Calculations on rock-salt SrTe with PBEsol (remark: without LO-TO splitting) yield a top zone-centre optical mode of 120 cm^-1.
With PBE, we obtain for LaYAl2O6 (lanthanum yttrium aluminum oxide) (space group R32) (remark: without LO-TO splitting) a top zone-centre optical mode of 729 cm^-1.
Calculations on ordered ZnS0.625Se0.375 (space group P3m1) with Stillinger-Weber (force field) (remark: without LO-TO splitting) yield a top zone-centre optical mode of 463 cm^-1.
Calculations on InGaAs2 (space group P3m1) (-0.75% biaxial strain in the (11-20) plane) with r²SCAN (remark: without LO-TO splitting) yield a top zone-centre optical mode of 252 cm^-1.
Calculations on SrMgSi (strontium magnesium silicide) (space group P4/nmm) with PET-OMAD-S (machine-learned potential) (remark: without LO-TO splitting) yield a top zone-centre optical mode of 293 cm^-1.
Calculations on zinc-blende InP (space group F-43m) (+3% biaxial strain in the (001) plane) with r²SCAN (remark: without LO-TO splitting) yield a top zone-centre optical mode of 286 cm^-1. As measured, unstrained InP (zinc blende, F-43m) has a highest zone-centre phonon of 305 cm⁻¹ (single crystal, 300 K, Raman scattering).
Calculations on ScZnInO4 (scandium zinc indium oxide) (space group R3m) with LDA (remark: without LO-TO splitting) yield a top zone-centre optical mode of 643 cm^-1.
Calculations on the Zr-Co-Bi compound ZrCoBi (space group F-43m) with LDA (remark: without LO-TO splitting) yield a top zone-centre optical mode of 227 cm^-1.
Calculations on Sr3Ru2SnO9 (strontium ruthenium tin oxide) (space group P4/mmm) with MACE-MPA-0 (machine-learned potential) (remark: without LO-TO splitting) yield a top zone-centre optical mode of 735 cm^-1.
Calculations on the Al-Mo compound Al2Mo (space group P-3m1) with SevenNet-l3i5 (machine-learned potential) (remark: without LO-TO splitting) yield a top zone-centre optical mode of 334 cm^-1.
Calculations on In5GaN6 (indium gallium nitride) (space group R3) with GFN1-xTB (tight binding) (remark: without LO-TO splitting) yield a top zone-centre optical mode of 437 cm^-1.
Calculations on SrF2 (strontium fluoride) (space group Pnma) ([001]–[010] shear strain: +3.6%) with PBE (remark: without LO-TO splitting) yield a top zone-centre optical mode of 355 cm^-1. Experimentally, unstrained SrF2 (fluorite, Fm-3m) has a highest zone-centre phonon of 383 cm⁻¹ (300 K).
With PBEsol, we obtain for ordered NiZnSb0.5As0.5 (space group P4mm) (-1.5% [001] uniaxial strain, lateral dimensions fixed) (remark: without LO-TO splitting) a top zone-centre optical mode of 246 cm^-1.
With PBE, we obtain for PtTe2 (space group P-3m1) (-1.5% biaxial strain in the (10-10) plane, other dimensions held) (remark: without LO-TO splitting) a top zone-centre optical mode of 168 cm^-1.
Calculations on hexagonal WN (space group P-6m2) (+3.6% strain applied along the [1-100] axis) with PBE (remark: without LO-TO splitting) yield a top zone-centre optical mode of 455 cm^-1.
Calculations on WMoS4 (space group Pm) (+2.25% biaxial strain in the (001) plane) with PBE+D3(BJ) (remark: without LO-TO splitting) yield a top zone-centre optical mode of 440 cm^-1.